Crystal  Space group  experiment  Method  Result
antiperovskite Fe3CuN  -  -  DFT (r2SCAN)  enthalpy of formation 0.00 eV atom⁻¹
lead metavanadate  P-31m  PbV2O6 (Pnma): band gap 2.6 eV  B3LYP  calculated electronic band gap 1.61 eV